Computed values

Formula & Symmetry & Case & Functional & Remark & Result & measured \\
\hline
Al$_4$AuBa$_2$Ga$_3$ & P$\bar{4}$m2, tetragonal & point defect Al$_{\mathrm{Ga}}$ (q = 0) (5-fold site), 30-atom supercell, referenced to the pure elements & DFT (r2SCAN) & - & defect formation enthalpy ΔH$_f$ 0.44 eV & - \\
BaRhCu2 & R3m & Sr substituting for Ba, 1 in 8 & DFT (r2SCAN) & - & unit-cell edge length a 4.310 Å; c 16.10 Å; ⟨d$_{NN}$⟩ (dopant site, 2-fold coordination) 2.895 Å; ΔV/V (per-atom volumes) -0.853 % & - \\
Ba$_2$NH (barium hydride nitride) & P$\bar{3}$m1, trigonal & (11$\bar{2}$0) face, thickness t = 7.7 Å & DFT (PBEsol) & - & surface energy γ 0.47 J/m^2 & - \\
Hf$_2$S$_3$Se$_3$V & P1, triclinic & point defect v$_{\mathrm{Se}}$ (q = 0) (site 2 of 3), supercell of 36 atoms & r²SCAN+D3(BJ) & - & average DOS within approximately ±0.4 eV of the Fermi level 0.203 states/eV per atom; spin polarization P close to the Fermi level 95.29 %; total magnetic moment per cell 6 μB; largest on-site spin moment 1.850 μB & - \\
NbW4CN4 & P3m1 & O substituting for N (site 2 of 4), 1 in 16 & hybrid DFT (HSE06) & - & average DOS within approximately ±0.4 eV of the Fermi level 0.236 states/eV per atom & - \\
Ga$_4$O$_7$Sr & C2/c, monoclinic & point defect Ca$_{\mathrm{Ga}}$ (site 2 of 2), site fraction 1/8 & DFT (r2SCAN) & - & total magnetic moment per cell 1 μB; largest on-site spin moment 0.641 μB & - \\
InPt$_7$ & Fm$\bar{3}$m, cubic & - & DFT (r2SCAN) & - & unit-cell edge length a 7.952 Å & - \\
(110)-oriented Co$_4$Ti$_5$W surface & P4/mmm, tetragonal & thickness t = 4.3 Å & hybrid DFT (HSE06) & - & calculated bandgap energy 0.00 eV & - \\
(100)-oriented Au$_4$In$_2$SbSn surface & I4/mmm, tetragonal & thickness t = 14.0 Å & DFT (PBEsol) & - & work function 4.37 eV & - \\
FeCu2Co2Pt4 & Cm & - & DFT (r2SCAN) & - & ρ 14.89 g/cc; mean NN distance 2.595 Å; unit-cell edge length a 8.332 Å; unit-cell edge length b 3.794 Å; c 7.977 Å; β (conventional cell) 107.0 deg & - \\
(110)-oriented body-centered tetragonal elemental gallium surface & - & thickness t = 10.0 Å & MACE-MPA-0 (machine-learned potential) & - & surface energy γ 0.51 J/m^2 & Ga (Cmce): mean surface energy = 0.77 J/m² (293 K) \\
InGa2BAs4 & R3m & Zn substituting for In, 1 in 4 & AM05 & doubtful: it includes the strain energy of another functional's geometry & substitution energy E$_{sub}$ -0.21 eV & - \\
Co$_4$Ga$_3$V & - & (100)-oriented slab, film thickness ~8 Å, {110}-oriented with respect to the parent cubic axes & DFT (r2SCAN) & doubtful & work function 4.75 eV & - \\
GeIn$_5$ & - & (010)-oriented slab, ~8 Å thick, outermost In replaced by Ga & SG4 & - & work function 4.07 eV & - \\
Au$_4$Bi$_3$Sn$_2$ & C2/m, monoclinic & - & hybrid DFT (HSE06) & doubtful: it includes the strain energy of another functional's geometry & formation enthalpy 0.00 eV atom⁻¹ & - \\
AgAlSe$_2$ (silver aluminum diselenide) & Pna2$_1$, orthorhombic & - & DFT (PBEsol) & - & formation enthalpy -0.57 eV atom⁻¹ & - \\
S$_2$Se$_3$TeZn$_6$ & P1, triclinic & - & vdW-DF-cx & - & orientationally averaged effective hole mass (harmonic average) 0.297 mₑ & - \\
Mo$_2$O$_9$Zn$_3$ & P2$_1$/m, monoclinic & vanadium replacing Mo (site 1 of 2), site fraction 1/4 & DFT-LDA & doubtful & total magnetic moment per cell 0.002 μB; largest on-site spin moment 0.000 μB & - \\
AlAsO4 & Cmmm & N substituting for O (next to 2 Al and 1 As), 1 in 32 & hybrid DFT (HSE06) & - & substitution energy E$_{sub}$ 4.90 eV & - \\
BrCl$_3$Nb & C2/m, monoclinic & - & HSE06+D3 & - & average distance between Nb and its 6 nearest neighbours 2.458 Å & - \\
AgBaSi & P6$_3$/mmc, hexagonal & - & PET-OMAD-S (machine-learned potential) & - & shear modulus (VRH average) 19.13 GPa; VRH-averaged elastic modulus E 50.69 GPa; c$_{11}$ 81.58 GPa; c$_{12}$ 48.43 GPa; c$_{13}$ 29.61 GPa; c$_{33}$ 64.63 GPa & - \\
Hf$_2$Se$_6$Ta & C2/m, monoclinic & - & rev-vdW-DF2 & - & average DOS within approximately ±0.2 eV of the Fermi level 0.320 states/eV per atom & - \\
ordered PbSe$_{0.375}$Te$_{0.625}$ & Pmm2, orthorhombic & point defect V$_{\mathrm{Se}}$ (q = 0) (site 3 of 3), 32-atom supercell, referenced to the pure elements & PET-MAD-S 1.6 (machine-learned potential) & - & defect formation enthalpy ΔH$_f$ 2.81 eV & - \\
SbTaTi$_2$ & P4$_2$/mmc, tetragonal & point defect V$_{\mathrm{Sb}}$ (q = 0), 32-atom supercell, referenced to the pure elements & PET-MAD-S 1.6 (machine-learned potential) & - & defect formation enthalpy ΔH$_f$ 4.74 eV & - \\
Zn2Sn2GeO8 & C2/m & (100) surface, 5.2 Å film & HSE06@PBE & - & valence band maximum below the vacuum level 8.43 eV & - \\
CdMg$_2$O$_6$Sn$_3$ & Cm, monoclinic & - & DFT-LDA & - & calculated largest energy gap near the Fermi level 1.370 eV; calculated energy separation between the highest filled and lowest empty states 1.370 eV & - \\
Ga7P2As4Sb & Cm & neutral P-on-Ga antisite (site 7 of 7), 42-atom cell & optB88-vdW & - & calculated energy separation between the highest filled and lowest empty states 0.000 eV & - \\
beta-cristobalite silicon dioxide & I$\bar{4}$2d, tetragonal & - & revTPSS & - & V/N 15.6 Å³/atom & SiO2 (P3221): volume = 12.55 Å³/atom (diffraction) \\
(11$\bar{2}$0)-oriented HIOSr surface & P6$_3$mc, hexagonal & thickness t = 8.4 Å & DFT (r2SCAN) & - & valence band maximum below the vacuum level 6.03 eV & - \\
Hf$_2$S$_{10}$Sn$_2$Zr & Cm, monoclinic & two-dimensional structure, 1 monolayer & DFT-LDA & - & valence band maximum below the vacuum level 6.73 eV & - \\
CaNbRh$_2$ & - & (110)-oriented slab, ca. 9 Å thick, in the ordered crystal's own setting & DFT-LDA & - & work function 3.88 eV & - \\
Ge$_2$MnSe$_4$ & R$\bar{3}$m, rhombohedral & - & HISS & - & largest on-site spin moment 4.324 μB & - \\